- Ga3InSe4 in Cm, #8, two-dimensional (2D) nanosheet, 1-layer-thick film: HSE06@PBE (remark: doubtful) E_vac − E_VBM 6.23 eV
- SnS2 in Fd-3m, #227, (001) face, slab thickness = 7.8 Å: PBE E_vac − E_VBM 5.77 eV; vs experiment: SnS2 (2H polytype, hexagonal layered, P-3m1): ionisation energy 6.44 eV (single crystal, (001) face, 300 K, XPS valence band and secondary electron cut-off)
- alpha-cristobalite-like CO2 in P41212, (001) surface, 8.5 Å film: LDA E_vac − E_VBM 9.44 eV
- SnSeS in Imma, #74, (110) face, slab thickness = 8.0 Å: PBEsol E_vac − E_VBM 5.82 eV
- WS2, neutral S vacancy (V_S) in a sheet, supercell of 36 atoms: PBE E_vac − E_VBM 5.68 eV
- Ga2SeS in C2/m, #12, two-dimensional (2D) nanosheet, 2L: HSE06@PBE E_vac − E_VBM 6.14 eV
- MgAl2H8 in P-3m1, sheet, 1 layer: LDA E_vac − E_VBM 7.71 eV
- PtCs2Cl3I3 in R3m, #160, (11-20) face, slab thickness = 16.1 Å: PBEsol E_vac − E_VBM 5.74 eV
- PdCs2I6 in I4/mmm, #139, (100) face, slab thickness = 13.3 Å: PBEsol E_vac − E_VBM 5.82 eV
- InGaTe2 in P63mc, sheet, 1 layer: r2SCAN+D3(BJ) (remark: doubtful) E_vac − E_VBM 5.53 eV
- AlGaP2 in P3m1, #156, (11-20) face, slab thickness = 5.7 Å: LDA E_vac − E_VBM 5.89 eV
- chalcopyrite BeSiAs2, (110) face, slab thickness = 15.1 Å: HSE06@PBE E_vac − E_VBM 5.51 eV